At the GGA-PBE level, pyrite-type CdSe₂ in Pa3̄ shows an electron effective mass of 0.42 electron masses. At the GFN1-xTB (tight binding) level, 2H-Se₂W in P6₃/mmc (at 6 GPa) shows a volume of 17 Å³ per atom. Experiment gives Se2W (P63/mmc) at ambient pressure a volume of 20.26 Å³/atom (diffraction). At the DFT-LDA level, the niobium tungsten selenide NbW₃Se₈ in P6̄m2 (+1% biaxial strain in the (0001) plane) shows a calculated band gap of 0.0 eV. According to GGA-PBEsol, LiMnAs in P4/nmm (+1% uniaxial strain along [110]) has a lattice constant a of 3.696 Å, a lattice constant c of 6.339 Å, a density of 5.247 g/cm³, a mean distance to the nearest neighbour of 2.481 Å, a shortest distance from Li to its first shell of neighbours of 2.659 Å and a longest distance from Li to its first shell of neighbours of 2.844 Å. Experimentally, unstrained LiMnAs (LiMnP type, P4/nmm) has a density of 4.02 g/cm³ (measured density). At the GGA-PBEsol level, Li2AsBiO6 in R3 shows a density of 5.950 g/cm³, a mean distance to the nearest neighbour of 1.922 Å, a lattice constant a of 5.181 Å, a lattice constant c of 14.18 Å and a mean distance from the As site to its 6 nearest neighbours of 1.863 Å. At the rVV10 level, GeO₆Si₂ in C2 shows an electron effective mass of 0.51 electron masses. According to SevenNet-l3i5+D3(BJ) (machine-learned potential), the rubidium silver oxide RbAgO in P4/nmm (remark: doubtful: it relaxed to a cell whose proportions differ from the given one's by over 8%) has a formation energy of -0.3 eV per atom. According to PET-OMAD-S (machine-learned potential), As₃In₇Sb₄ in Cm has a shear modulus (Hill average) of 20.39 GPa, a Young's modulus (Hill average) of 53.12 GPa, a Poisson's ratio (Hill average) of 0.303, a Vickers hardness (empirical estimate) of 3.079 GPa, a longitudinal speed of sound in a polycrystal of 3.566 km/s and a transverse speed of sound in a polycrystal of 1.897 km/s. According to PET-OMat-S (machine-learned potential), the hafnium molybdenum nitride HfMoN₂ in P6̄m2 has a bulk modulus of 286 GPa. According to GGA-PBE, the magnesium zinc mercury selenide MgZn₂HgSe₄ in Pmm2 (+0.5% biaxial strain in the (001) plane) has an energy relative to the unstrained cell of 0.181 meV/atom and a mean in-plane stress, positive in tension of 0.268 GPa. According to r2SCAN+rVV10, intermetallic Ta₅Nb in P2/m (+1.5% biaxial strain in the (001) plane) has a density of states within about 0.2 eV of the Fermi level of 1.264 states/eV per atom. According to GGA-PBEsol, the zirconium vanadium chloride ZrVCl₆ in Fm3̄m (on the lattice of ZrTaCl6) has a mean distance to the nearest neighbour of 2.422 Å and a mean distance from the V site to its 6 nearest neighbours of 2.417 Å. At the r²SCAN level, the lithium strontium tin sulfide Li₂SrSnS₄ in I4̄2m (at 3 GPa) shows a volume of 21 Å³ per atom. Experiment gives Li2SrSnS4 (I-42m) at ambient pressure a volume of 21.94 Å³/atom (296 K, diffraction). According to PBE+D3(BJ), the vanadium tin sulfide VSnS₄ in P2/m (-0.75% biaxial strain in the (100) plane) (remark: not the ground state) has a calculated band gap of 0.0 eV. According to TASK, Li3VO4 in Pmn21 (at 12 GPa) (remark: doubtful) has an electron effective mass of 3.90 electron masses. At the MACE-MPA-0 (machine-learned potential) level, intermetallic FeMn₂Ni in P4/mmm shows an elastic constant C44 of 142.2 GPa, a Poisson's ratio (Hill average) of 0.166, a longitudinal speed of sound in a polycrystal of 5.406 km/s, a transverse speed of sound in a polycrystal of 3.422 km/s and an elastic Debye temperature of 498.6 K.